{"formula": "Na2ScCrO4 (sodium scandium chromium oxide)", "sg": "No. 10", "case": "Co dopant on a Cr site, 1 out of 4", "xc": "r2SCAN0", "remark": "doubtful", "theoretical maximum bandgap in the neighbourhood of the Fermi energy [eV]": 3.869}
{"formula": "La2Ni4GeSi3", "sg": "No. 115", "case": "neutral Si vacancy (4-fold site), relative to the pure elements, supercell of 30 atoms", "xc": "MACE-MPA-0 (machine-learned potential)", "formation energy E_f [eV]": 1.75}
{"formula": "Ba2Cd2Sb3 (barium cadmium antimonide)", "sg": "No. 12", "case": "In dopant on a Cd site (site 1 of 2), 1 out of 8", "xc": "r²SCAN", "energy of substitution [eV]": 0.44}
{"formula": "Zr4Rh4InGa3 intermetallic", "sg": "No. 44", "xc": "LAK", "remark": "doubtful: it includes the strain energy of another functional's geometry", "E_f [eV atom⁻¹]": -0.68}
{"formula": "ZnAs2 (zinc arsenide)", "sg": "No. 96", "case": "(001) surface plane, film thickness 9.7 Å", "xc": "r2SCAN+D3(BJ)-ATM", "conduction band minimum below the vacuum level [eV]": 3.57}
{"formula": "Y2PtSi", "sg": "Amm2", "case": "(010) surface, 4.0 Å film", "xc": "HSE06", "remark": "doubtful: this k-mesh is coarse for a metal", "E_vac − E_VBM [eV]": 2.21}
{"formula": "Tl3AsSe3", "sg": "R3m", "case": "neutral Se-on-As antisite, 28-atom cell, from the pure elements", "xc": "MACE-MPA-0 (machine-learned potential)", "formation energy E_f [eV]": 0.91}
{"formula": "Pb3SnS4 (lead tin sulfide)", "sg": "No. 11", "case": "(010) surface plane, film thickness 4.1 Å", "xc": "PBEsol", "E_vac − E_VBM [eV]": 4.74}
{"formula": "CuCoNiO4 (copper cobalt nickel oxide)", "sg": "No. 74", "case": "neutral Co vacancy, periodic cell with 28 atoms", "xc": "r²SCAN", "mean outward displacement of first-shell atoms from the defect site [Å]": 0.148, "largest host-atom relaxation distance [Å]": 0.205}
{"formula": "Bi2STeCl2", "sg": "No. 156", "case": "O dopant on a Cl site (site 1 of 2), 1 out of 8", "xc": "r²SCAN", "remark": "doubtful: it includes the strain energy of another functional's geometry", "energy of substitution [eV]": 1.02}
{"formula": "Pd5Sn intermetallic", "sg": "No. 65", "case": "(100) surface plane, film thickness 8.0 Å", "xc": "HSE06", "near-Fermi-level density of states (DOS, window half-width ≈ 0.2 eV) [states/eV per atom]": 0.374}
{"formula": "Cd5Se4Te", "sg": "I-4", "case": "neutral Se vacancy, 30-atom cell", "measured": "CdSe0.8Te0.2 (alloy, P63mc): band gap = 1.56 eV (film, optical absorption)", "xc": "HSE06", "theoretical maximum bandgap in the neighbourhood of the Fermi energy [eV]": 1.928, "theoretical HOMO-LUMO energy gap ΔEHL [eV]": 1.928}
{"formula": "KAgZrF6 (potassium silver zirconium fluoride)", "sg": "No. 149", "xc": "PBEsol", "E_f [eV atom⁻¹]": -2.92}
{"formula": "TiSn3S3Se5", "sg": "No. 6", "case": "free-standing 2D crystal, thickness of 2 layers", "xc": "HSE06+D3", "cleavage energy [J m⁻²]": 0.23}
{"formula": "Mo3VSe7Te", "sg": "No. 8", "xc": "r2SCAN+D3(BJ)", "near-Fermi-level density of states (DOS, window half-width ≈ 0.4 eV) [states/eV per atom]": 0.409}
{"formula": "Sc3AgIn2 intermetallic", "sg": "No. 164", "case": "Cd dopant on an Ag site, 1 out of 6", "xc": "HSE06", "near-Fermi-level density of states (DOS, window half-width ≈ 0.4 eV) [states/eV per atom]": 0.531}
{"formula": "CaSiO3-walstromite", "case": "Sn dopant on a Si site (site 1 of 3), 1 out of 6", "xc": "HSE06", "a-axis lattice constant [Å]": 6.772, "unit cell dimension b [Å]": 6.835, "cell length c [Å]": 9.262, "average distance from the impurity site to the 4 nearest atoms [Å]": 1.935, "relative variation of the volume per atom [%]": 3.653}
{"formula": "TaVN (tantalum vanadium nitride)", "sg": "No. 156", "case": "(11-20) surface plane, film thickness 6.0 Å", "xc": "PBEsol+DMFT", "largest long-lived d-shell local moment in the paramagnetic state [μB]": 0.650, "maximum instantaneous local moment of a d shell [μB]": 1.934, "m*/m_band": 1.418}
{"formula": "Ag6TeO6", "sg": "No. 148", "xc": "HSE03", "theoretical VBM–CBM gap [eV]": 0.96}
{"formula": "Hf4MoPd intermetallic", "sg": "No. 123", "case": "(110) surface plane, film thickness 4.7 Å", "xc": "r2SCAN+D3(BJ)", "specific surface energy [J m⁻²]": 2.16}
{"formula": "Ti2RhS4", "sg": "C2/m", "case": "(001) surface, 10.4 Å film", "xc": "r2SCAN-L", "vacuum work function [eV]": 5.13}
{"formula": "Ti3Cu3O", "sg": "Fd-3m", "case": "Fe substituting for Cu (6-fold site), 1 in 12", "xc": "r2SCAN+rVV10", "near-Fermi-level density of states (DOS, window half-width ≈ 0.4 eV) [states/eV per atom]": 0.753, "spin polarisation near the Fermi level [%]": 7.27, "total spin moment per cell [μB]": 2.751, "maximum local spin moment [μB]": 2.906}
{"formula": "Au4Ag intermetallic", "sg": "No. 139", "case": "Li dopant on an Ag site, 1 out of 5", "xc": "HSE06", "near-Fermi-level density of states (DOS, window half-width ≈ 0.4 eV) [states/eV per atom]": 0.214}
{"formula": "C54-TiSi2", "case": "Pb dopant on a Ti site, 1 out of 12", "xc": "PBEsol", "energy of substitution [eV]": 5.81}